Within r²SCAN, chromium(II) oxide (P4_2/mmc) (remark: not the ground state) is found to have a net magnetic moment of 1.70 μB/atom.

Within TM, CuTa6P2 (P-62m) is found to have a formation energy of -0.39 eV/atom.

C11H17NSe3 (P1) was studied in HISS, where its calculated band gap equals 4.06 eV.

Within rev-vdW-DF2, Sn2CdO2I2 (C2/m) is found to have a calculated band gap of 1.65 eV.

Al4CuRh3 (P4/mmm) was studied in HSE06, where its density of states within about 0.2 eV of the Fermi level equals 0.171 states/eV per atom, its shear modulus (Hill average) equals 106.6 GPa, its Young's modulus (Hill average) equals 268.6 GPa, its elastic constant C11 equals 331.2 GPa, its elastic constant C12 equals 117.4 GPa and its elastic constant C13 equals 127.4 GPa.

Within r2SCAN+rVV10, AgIr5 (P4/mmm) is found to have a density of states within about 0.2 eV of the Fermi level of 0.859 states/eV per atom.

TiRuRhTl (F-43m) (on the lattice of TiRuRhAl) was studied in r²SCAN, where its Poisson's ratio (Hill average) equals 0.354, its longitudinal speed of sound in a polycrystal equals 6.216 km/s, its transverse speed of sound in a polycrystal equals 2.953 km/s and its elastic Debye temperature equals 411.7 K.

Within r²SCAN, OsRu3Te4Se4 (C2/m) (uniaxial strain ∥ [100]: +0.75%) is found to have a lattice constant a of 10.40 Å, a lattice constant b of 7.839 Å, a lattice constant c of 7.892 Å, a density of 8.652 g/cm³, a mean distance to the nearest neighbour of 2.541 Å and a shortest distance from Os to its first shell of neighbours of 2.503 Å.

GaInS2Se (Cmc2_1) was studied in B1WC, where its onset of strong absorption (10 per μm) equals 3.343 eV, its reflectance at 589 nm equals 21.74 %, its refractive index at 589 nm equals 2.747, its extinction coefficient at 589 nm equals 0.000, its refractive index at 193 nm equals 2.815 and its extinction coefficient at 193 nm equals 1.818.

Within LDA, Fe3Ta2Zr (P4/mmm) (collinear AFM, moments changing sign from one (110) plane to the next) is found to have a density of states within about 0.4 eV of the Fermi level of 1.122 states/eV per atom and a largest spin moment on one atom of 0.565 μB.

Within vdW-DF3-opt1, vacancy-ordered double perovskite cesium hexachloroplatinate (Fm-3m) (uniaxial strain ∥ [110]: -0.8%) (remark: doubtful) is found to have a hole mass (harmonic mean over directions) of 3.097 m_e.

When Co (Fm-3m) is measured, the bulk modulus is 182 GPa (300 K). beta-cobalt was studied in LDA, where its bulk modulus equals 260 GPa.